Computed values

Task: estimate the MACE-MPA-0 (machine-learned potential) result for Cu3In2GaO6 in P-3m1.
Answer: minimum optical phonon frequency ω_min at the Γ point (imaginary modes negative) 31.86 cm^-1

Task: estimate the r²SCAN result for SnCuAg2 in Pmm2 (uniaxial [001] strain of +0.5%).
Answer: D(E) averaged from about 0.2 eV below to about 0.2 eV above EF 0.260 states/eV per atom, strain energy 0.084 meV per atom and uniaxial stress σ (positive in tension) 0.312 GPa

Q: What does GGA-PBE give for Nb2SnBa3O9 in P-3m1 (shear strain of +2.25% between the [11-20] and [1-100] directions)?
A: The hole conductivity effective mass (directional harmonic mean) is 0.494 m_0.

Q: What does HSE06@PBE give for Ge2BiSb3S8 in Cm (remark: doubtful: the step to a band edge, which was taken from another method's bands, may not hold here)?
A: The calculated Eg is 0.20 eV.

Q: What does rev-vdW-DF2 give for NiBr2 in P-3m1 (relaxed from C2/m)?
A: The density is 5.233 g/cm³, the average nearest-neighbour interatomic distance is 2.533 angstrom, the length of lattice vector a is 3.648 angstrom, the c-axis length is 6.015 angstrom and the min. NN distance for Ni is 2.533 angstrom.
In the lab, NiBr2 (R-3m) shows a density of 5.098 g/cm³ (300 K).

Q: What does r²SCAN give for AlIn7P7As in Pm ((001)-plane biaxial strain: +0.5%)?
A: The hole conductivity effective mass (directional harmonic mean) is 0.195 m_0, the strain energy is 0.561 meV per atom and the mean in-plane normal stress in the tension-positive convention is 0.732 GPa.

Q: What does GGA-PBEsol give for WGe2 in I4/mmm (uniaxial [001] strain of +1.5%)?
A: The D(E) averaged from about 0.2 eV below to about 0.2 eV above EF is 0.310 states/eV per atom, the mean Fermi speed is 4.827 10⁵ m/s, the strain energy is 3.331 meV per atom and the uniaxial stress σ (positive in tension) is 4.744 GPa.

Q: What does GGA-PBE give for CdMgSiGeO6 in R3 ((0001)-plane biaxial strain: +0.75%)?
A: The length of lattice vector a is 5.038 angstrom, the c-axis length is 14.32 angstrom, the density is 5.277 g/cm³, the average nearest-neighbour interatomic distance is 1.902 angstrom, the shortest Ge–neighbor distance in the first coordination shell is 1.929 angstrom and the d_max from Ge to its first coordination shell is 1.958 angstrom.

Task: estimate the GGA-PBE result for AlCo in R-3m.
Answer: D(E) averaged from about 0.2 eV below to about 0.2 eV above EF 0.882 states/eV per atom, mean Fermi speed 3.493 10⁵ m/s, electron spin polarization in an energy window around EF -27.70 % and highest spin moment of any atom 0.657 μB

Task: estimate the GGA-PBE result for Ga2Zr in Fddd (at the lattice parameters of ZrSn2).
Answer: D(E) averaged from about 0.2 eV below to about 0.2 eV above EF 1.122 states/eV per atom

Q: What does r²SCAN give for PtIrSi2 in Pmc21 (at the lattice parameters of IrNiSi2)?
A: The calculated Eg is 0.00 eV.

Task: estimate the MACE-MPA-0 (machine-learned potential) result for layered perovskite Sr2RuO4 in I4/mmm (-0.75% biaxial strain in the (001) plane).
Answer: volume 13.9 Å³/atom
In experiments on unstrained Sr2RuO4 (I4/mmm), the volume is 13.56 Å³/atom (diffraction).

Q: What does SevenNet-l3i5 (machine-learned potential) give for Au2SrAs2 in P4/nmm?
A: The volume is 22.9 Å³/atom.

Q: What does vdW-DF-cx give for NiPtCo6 in P4/mmm?
A: The D(E) averaged from about 0.2 eV below to about 0.2 eV above EF is 1.133 states/eV per atom, the electron spin polarization in an energy window around EF is -68.74 % and the highest spin moment of any atom is 1.682 μB.

Task: estimate the GGA-PBE result for Fe3Mn3C in Fd-3m.
Answer: formation energy per atom 0.11 eV per atom

Task: estimate the GGA-PBE result for Ge2N2O in C2/m.
Answer: formation energy per atom -0.40 eV per atom

Q: What does LDA give for B3 ZnO?
A: The volume is 11.5 Å³/atom.
Measurements on ZnO (P63mc) find a volume of 11.90 Å³/atom (293 K, diffraction).

Task: estimate the PET-OMat-S (machine-learned potential) result for an isolated sheet of NiCl2 (+2.4% in-plane biaxial strain).
Answer: strain energy 8.017 meV per atom and avg. in-plane σ2D (tension > 0) 1.458 N/m

Q: What does SevenNet-0 (machine-learned potential) give for YScO3 in P2/m?
A: The formation energy per atom is -3.48 eV per atom.

Task: estimate the PBE+D3(BJ) result for MoReS3Se in P3m1 (+3% biaxial strain in the (0001) plane).
Answer: D(E) averaged from about 0.2 eV below to about 0.2 eV above EF 0.588 states/eV per atom, strain energy 16.60 meV per atom and mean in-plane normal stress in the tension-positive convention 4.586 GPa

Task: estimate the PET-OMat-S (machine-learned potential) result for AlGa2As2Sb in P3m1 (uniaxial [11-20] strain of +1.5%).
Answer: minimum optical phonon frequency ω_min at the Γ point (imaginary modes negative) 45.93 cm^-1

Task: estimate the PET-OMat-S (machine-learned potential) result for Al3FeLa2 in R-3m.
Answer: formation energy per atom -0.31 eV per atom

Task: estimate the PBE+D3 result for CdHgSeTe in Pmm2 (remark: doubtful: it includes the strain energy of another functional's geometry).
Answer: formation energy per atom -0.32 eV per atom

Task: estimate the GGA-PBEsol result for Sn3Ag6Au5 in P3m1.
Answer: density 12.69 g/cm³, average nearest-neighbour interatomic distance 2.890 angstrom, length of lattice vector a 3.009 angstrom, c-axis length 33.17 angstrom and mean Sn-site bond distance (CN = 12) 3.035 angstrom

Q: What does MACE-MPA-0 (machine-learned potential) give for MoW3Si8 in P2/m ((010)-plane biaxial strain: -2.4%)?
A: The strain energy is 36.01 meV per atom and the mean in-plane normal stress in the tension-positive convention is -18.53 GPa.

Q: What does WC give for Au5Pd3Sn8 in P-3m1 (+0.75% biaxial strain in the (0001) plane)?
A: The calculated Eg is 0.00 eV.

Task: estimate the PET-OMat-S (machine-learned potential) result for In5BN6 in P31m (remark: without LO-TO splitting).
Answer: top zone-centre optical mode 758 cm^-1

Task: estimate the GFN1-xTB (tight binding) result for AlGaIn2N4 in P3m1 (P3m1 ordered phase, 10% dissimilar pairs).
Answer: energy relative to the P3m1 ordering with 20% unlike pairs 44.59 meV per atom

Q: What does GGA-PBE give for orthorhombic TaLaO4 (shear strain of +3.6% between the [100] and [010] directions) (remark: doubtful)?
A: The average electron effective mass is 1.18 m_0.

Task: estimate the LDA result for Ti2Te3 in P-31c (uniaxial [0001] strain of -0.8%).
Answer: calculated Eg 0.00 eV

Q: What does GGA-PBE give for TaAlSr2O6 in P4/mmm ((001)-plane biaxial strain: +1.5%)?
A: The volume is 12.7 Å³/atom.

Q: What does GGA-PBEsol give for B6O in R-3m (under uniaxial strain of -4.5% in the [0001] direction, other dimensions fixed)?
A: The calculated Eg is 1.94 eV.